DFT results

| Formula | Symmetry | Case | Method | Remark | Result | expt. |
|---|---|---|---|---|---|---|
| YAlN₂ | C2/m, No. 12 | - | LDA | - | theoretical direct gap Eg,dir 0.487 eV | - |
| VFe₃N | Pm3̄m, No. 221 | - | MACE-MPA-0 (machine-learned potential) | - | incompressibility 202 GPa | - |
| GeC₅ | P3m1, No. 156 | under biaxial strain of +2.4% in the (0001) plane | LDA | - | direction-averaged hole mass mh (harmonic mean) 0.447 m0; elastic strain energy 19.47 meV/atom; average in-plane stress (tensile positive) 16.75 GPa | - |
| GeS2 | P6222 | - | r²SCAN | - | theoretical E_gap 1.3 eV | GeS2 (amorphous, glass): optical gap 3.2 eV (approximate) |
| L12 Fe₃Ga | Pm3̄m, No. 221 | uniaxial [001] strain of -2.4% | PET-OMat-S (machine-learned potential) | without LO-TO splitting | highest-frequency Γ mode without LO–TO splitting 281 1/cm | - |
| B1 indium(III) antimonide | - | - | GGA-PBEsol | - | volume per atom 28 Å³/atom | InSb (F-43m): volume 33.85 Å³/atom (diffraction) |
| PtReSe4 | P3m1 | - | rev-vdW-DF2 | - | unit-cell parameter a 3.621 Å; c-axis lattice parameter 11.41 Å; ρ 8.939 g cm⁻³; nearest-neighbor distance averaged over all atoms 2.531 Å; shortest bond length from Re to its first coordination sphere 2.553 Å; maximum first-shell Re–neighbour separation r_max 2.555 Å | - |
| CdZnTe2 | P3m1 | - | GGA-PBE | - | lowest zone-center optical phonon frequency (negative if imaginary) 33.72 1/cm | - |